Q: What does DFT (PBEsol) give for Cr2MoRh6Pt3 [C2/m, No. 12]?
A: The ν_VRH is 0.254, the polycrystalline longitudinal sound velocity is 5.935 km s⁻¹, the transverse elastic wave velocity in the polycrystal is 3.406 km s⁻¹ and the Debye characteristic temperature from elastic data is 469.9 K.

Task: estimate the DFT (PBEsol) result for FrKTiCl6 [F-43m].
Answer: ν_VRH 0.302, polycrystalline longitudinal sound velocity 2.418 km s⁻¹, transverse elastic wave velocity in the polycrystal 1.289 km s⁻¹ and Debye characteristic temperature from elastic data 140.5 K

Task: estimate the DFT (PBEsol) result for K2NbSbO6 [Fm-3m, No. 225].
Answer: ν_VRH 0.226, polycrystalline longitudinal sound velocity 8.134 km s⁻¹, transverse elastic wave velocity in the polycrystal 4.838 km s⁻¹ and Debye characteristic temperature from elastic data 685.5 K

Task: estimate the DFT (PBEsol) result for MgZrZnSn [Pmmm, No. 47].
Answer: ν_VRH 0.232, polycrystalline longitudinal sound velocity 5.005 km s⁻¹, transverse elastic wave velocity in the polycrystal 2.958 km s⁻¹ and Debye characteristic temperature from elastic data 364.8 K

Task: estimate the DFT (PBEsol) result for Nb6IrSn [Pm-3, No. 200].
Answer: ν_VRH 0.317, polycrystalline longitudinal sound velocity 5.522 km s⁻¹, transverse elastic wave velocity in the polycrystal 2.858 km s⁻¹ and Debye characteristic temperature from elastic data 367.8 K

Q: What does DFT (PBEsol) give for Nb3Ni [Pm-3n]?
A: The ν_VRH is 0.312, the polycrystalline longitudinal sound velocity is 5.940 km s⁻¹, the transverse elastic wave velocity in the polycrystal is 3.103 km s⁻¹ and the Debye characteristic temperature from elastic data is 410.8 K.

Task: estimate the DFT (PBEsol) result for TiIrBi [F-43m, No. 216].
Answer: ν_VRH 0.353, polycrystalline longitudinal sound velocity 4.210 km s⁻¹, transverse elastic wave velocity in the polycrystal 2.004 km s⁻¹ and Debye characteristic temperature from elastic data 246.4 K

Q: What does PET-OMAD-S (machine-learned potential) give for NbIr3 [R-3m, No. 166]?
A: The ν_VRH is 0.240, the polycrystalline longitudinal sound velocity is 5.428 km s⁻¹, the transverse elastic wave velocity in the polycrystal is 3.174 km s⁻¹ and the Debye characteristic temperature from elastic data is 428.4 K.

Q: What does r2SCAN meta-GGA give for sulvanite-type copper vanadium telluride [P-43m, No. 215]?
A: The ν_VRH is 0.241, the polycrystalline longitudinal sound velocity is 3.172 km s⁻¹, the transverse elastic wave velocity in the polycrystal is 1.853 km s⁻¹ and the Debye characteristic temperature from elastic data is 207.2 K.

Q: What does DFT (PBEsol) give for PdAuNiIn [Pmmm, No. 47]?
A: The ν_VRH is 0.331, the polycrystalline longitudinal sound velocity is 4.425 km s⁻¹, the transverse elastic wave velocity in the polycrystal is 2.226 km s⁻¹ and the Debye characteristic temperature from elastic data is 299.6 K.

Q: What does DFT (PBEsol) give for perovskite-type rubidium tantalate?
A: The ν_VRH is 0.231, the polycrystalline longitudinal sound velocity is 6.875 km s⁻¹, the transverse elastic wave velocity in the polycrystal is 4.069 km s⁻¹ and the Debye characteristic temperature from elastic data is 570.1 K.

Task: estimate the HSE06 hybrid DFT result for IrGe [P213, No. 198].
Answer: ν_VRH 0.377, polycrystalline longitudinal sound velocity 4.595 km s⁻¹, transverse elastic wave velocity in the polycrystal 2.039 km s⁻¹ and Debye characteristic temperature from elastic data 282.0 K
Measurements on IrGe (orthorhombic MnP-type, Pnma) find a Debye temperature of 158 K (ceramic, calorimetric, low-temperature specific heat fit below 6 K).